| crystal | space group | case | theory | remark | highest zone-center phonon [cm⁻¹] | experimental value |
|---|---|---|---|---|---|---|
| rock-salt CaO | Fm-3m | +2% biaxial strain in the (001) plane | DFT-PBE | without LO-TO splitting | 288 | unstrained CaO (Fm-3m): highest zone-centre phonon 311 cm⁻¹ |
| TiW | No. 221 | - | DFT-r2SCAN | without LO-TO splitting | 248 | - |
| Sr2TiSnO6 | P4/mmm | at 9 GPa | DFT-PBEsol | without LO-TO splitting | 859 | - |
| WMoS2Se2 | No. 187 | +1% strain applied along the [1-100] axis | GFN1-xTB (tight binding) | without LO-TO splitting | 433 | - |